Computed values

NaAcSe2 (P-3m1) | r2SCAN+rVV10 | volume per atom: 31.0 A^3/atom
SrP2N4 (No. 8) | r²SCAN | magnetic moment: 0.00 μ_B/atom
MgH2SO4F2 (No. 11) | HSE06+D3 | magnetic moment: 0.00 μ_B/atom
ferric hydroxide (No. 9) | r²SCAN | E_f: -1.24 eV atom⁻¹; vs experimental value: Fe(OH)3 (amorphous): formation enthalpy -196.7 kcal/mol (298 K)
Y3O3BrCl2 (No. 67) | r²SCAN | electronic contribution to the dielectric constant from r2SCAN: 3.86
Cs2CdSn (Cmcm) | r2SCAN with spin-orbit coupling | r²SCAN band gap including spin–orbit coupling: 0.46 eV
CaSi2B2O8 (No. 14) | r²SCAN | volume per atom: 10.5 A^3/atom; vs experimental value: CaSi2B2O8 (Pnma): volume 10.45 Å³/atom (298 K, diffraction)
CuHgSeBr (No. 51) | HSE06+D3 | calculated minimum direct energy gap: 1.99 eV | ρ: 7.03 g cm⁻³ | E_hull (compound itself excluded from the hull): 13 meV/atom; vs experimental value: CuHgSeBr (orthorhombic): density 6.9 g/cm³ (X-ray density from lattice parameters, X-ray diffraction)
LiMnB4 (No. 191) | r²SCAN | calculated band-gap energy: 0.00 eV
NiPd2F6 (No. 136) | r²SCAN | largest altermagnetic band splitting: 0.19 eV | average altermagnetic (AM) splitting of opposite-spin bands: 0.043 eV | energy of the lowest non-altermagnetic order relative to the lowest altermagnetic order: 7.5 meV per magnetic atom
Ca3CoMnO6 (No. 15) | r2SCAN+U | largest site-resolved magnetic moment: 2.57 μ_B | volume magnetization μ_0M: 0.00 T | magnetic energy difference ΔE = E_other − E_FM (lowest-energy other order): -8 meV per magnetic atom
MnMoN2 (Pca21) | r²SCAN | ρ: 7.02 g cm⁻³ | E_hull (compound itself excluded from the hull): 43 meV/atom | E_coh: 5.21 eV atom⁻¹
Cs2ScAlS4 (C2/c) | G0W0 from r2SCAN | calculated E_g,dir − E_g (G0W0, no excitonic effects): 0.00 eV
sodium molybdate (No. 227) | HSE06 | calculated band-gap energy: 5.98 eV; vs experimental value: optical gap 4.57 eV (absorption edge from [F(R)hv]^2 plot, UV-Vis diffuse reflectance)
NaSnPS (No. 24) | r2SCAN+rVV10 | E_f: -0.52 eV atom⁻¹
Li3LaAs2 (No. 164) | r²SCAN | E_f: -1.18 eV atom⁻¹
La3BiO4Cl4 (No. 38) | r2SCAN+rVV10 | magnetic moment: 0.00 μ_B/atom
ordered CuTe0.5S1.5 (No. 8), compare: mixture | PBEsol | GGA-PBEsol atomic volume: 18.86 A^3/atom | E_form at the PBEsol level: -0.118 eV atom⁻¹
boron trioxide (No. 167) | PBE | ρ: 3.64 g cm⁻³ | E_hull (compound itself excluded from the hull): 833 meV/atom | E_coh: 5.91 eV atom⁻¹; vs experimental value: B2O3 (amorphous, vitreous): density 1.8766 g/cm³ (273 K); B2O3 (phase not stated): cohesive energy 754.43 kcal/mol (single crystal, atomization enthalpy at 298.15 K)
Ag2PaF7 (C2/c) | HSE06 | calculated band-gap energy: 3.86 eV
Pb2BeF6 (No. 5) | PBE | magnetic moment: 0.00 μ_B/atom
Na2CdO2 (No. 14) | HSE06 | calculated band-gap energy: 2.24 eV
Li2CoFe3O6 (C2/m) | r2SCAN+U | calculated minimum direct energy gap: 1.03 eV
UW3B6 (No. 187) | r²SCAN | E_f: -0.31 eV atom⁻¹
Ba5PdSn2 (No. 69) | r²SCAN | E_f: -0.66 eV atom⁻¹
SrZnIn2Se4 (No. 36) | r2SCAN+rVV10 | volume per atom: 27.1 A^3/atom
Hf3Pd2CuAl3 (P-62m) | r²SCAN | E_f: -0.64 eV atom⁻¹
Sr3Ge2O4Te3 (No. 160) | r2SCAN+rVV10 | ρ: 5.15 g cm⁻³ | E_hull (compound itself excluded from the hull): -13 meV/atom | E_coh: 4.75 eV atom⁻¹
NaGeCl3 (R3c) | r2SCAN+rVV10 | volume per atom: 27.9 A^3/atom
RbNaNi2F6 (No. 155) | r2SCAN+rVV10 | volume per atom: 12.5 A^3/atom
Li4GdCd4 (I4/mmm) | r²SCAN | largest site-resolved magnetic moment: 7.43 μ_B | volume magnetization μ_0M: 0.00 T | unsigned degree of spin polarisation at E_F: 0.0 % | magnetic energy difference ΔE = E_other − E_FM (lowest-energy other order): -6 meV per magnetic atom
VCr4ReAs2 (No. 115) | PBE | rigidity modulus: 108 GPa | elastic modulus: 282 GPa